Computed values

Crystal, Space group, Method, Result, measured
ordered LaGe0.5Si1.5, "Pmm2, No. 25", r2SCAN, ΔHf -0.67 eV atom⁻¹, -
Y2AuAs, Cmcm, r2SCAN, C11 137 GPa; C12 38.1 GPa; C13 77.0 GPa; C22 138 GPa; C23 56.2 GPa; C33 140 GPa, -
Ca2PtAl3, "R-3m, No. 166", r2SCAN, N(EF) 0.43 per eV per atom, -
ZrNb3B4, "Pmm2, No. 25", r2SCAN, C44 202 GPa; C55 185 GPa; C66 235 GPa, -
red ZnP2, -, r2SCAN, C11 126 GPa; C12 56.1 GPa; C13 49.0 GPa; C33 134 GPa; C44 49.1 GPa; C66 67.0 GPa, "C11 102.1 GPa (single crystal, ultrasonic velocities), C12 30.76 GPa (single crystal, ultrasonic velocities), C33 115.7 GPa (by ultrasound, on a single crystal), C44 42.85 GPa (single crystal, ultrasonic velocities), C66 52.1 GPa (by ultrasound, on a single crystal)"
ordered PdSn0.5Ge0.5, "P21/c, No. 14", r2SCAN, C46 -2.5 GPa, -
ScCoAl, "P-62m, No. 189", r2SCAN, unscreened Drude ħω_p 2.41 eV; lowest principal unscreened plasma frequency 2.00 eV; lowest plasmon energy 15.16 eV; absorptance averaged over the solar spectrum in the opaque limit 40 %; VLT (10 nm film) 18 %; width of the photon-energy range with hyperbolic dispersion 0.00 eV, -
MgInAl2, "P4mm, No. 99", r2SCAN, N(EF) 0.39 per eV per atom, -
BaMg4Ge3, "P4/mmm, No. 123", r2SCAN, EFG Vzz (Ba) 7.18 ×10²¹ V/m²; Ba-site field-gradient asymmetry parameter 0.00; absolute value of eQV_zz/h at the barium nucleus 41.0 MHz; frequency of the uppermost Ba NQR line 20.5 MHz; EFG Vzz (Mg) 0.24 ×10²¹ V/m²; Mg-site field-gradient asymmetry parameter 0.68, -
Ca2NpO5, "C2/c, No. 15", r²SCAN+U, mean atomic volume 15.0 Å^3/atom, -
NbRu2Zn, Fm-3m, r2SCAN, mean Bader effective charge QB of Nb 1.30 e; mean Bader effective charge QB of Ru -0.77 e; mean Bader effective charge QB of Zn 0.24 e, -
Ir3Zn, "I4/mmm, No. 139", r2SCAN, average QTAIM atomic volume of Ir 15.5 Å3; average QTAIM atomic volume of Zn 9.3 Å3, -